Calculated properties

Calculations on monoclinic Li<sub>2</sub>In<sub>2</sub>GeS<sub>6</sub> (space group Cc, monoclinic) with B3LYP yield a cell length a of 12.536 Å, a b of 7.309 Å, a lattice parameter c of 12.481 Å and a unit cell parameter beta of 109.85 deg. In experiments on it, a = 12.165, b = 7.084, c = 12.131 Å (single crystal, 296 K, single-crystal diffraction, on the paper's own axes).
Calculations on tetragonal NaInTe<sub>2</sub> (space group I4/mcm, tetragonal) with AM05 yield a formation energy from the elements of -0.6 eV per atom.
With DFT-PBEsol, we obtain for EuZn2P2 (space group P-3m1) a net magnetization of 1.4 μB/atom. In the lab, it shows a saturation moment per atom of 1.36 μB (trigonal CaAl2Si2-type, single crystal, 2 K, SQUID magnetisation isotherm).
With vdW-DF3-opt2, we obtain for rhombohedral Na<sub>3</sub>Sn<sub>2</sub>ClF<sub>6</sub> (space group R-3c, rhombohedral) a cell length a of 5.720 Å and a lattice parameter c of 43.128 Å. As measured, it has a = 5.741, c = 43.503 Å (296 K, X-ray diffraction).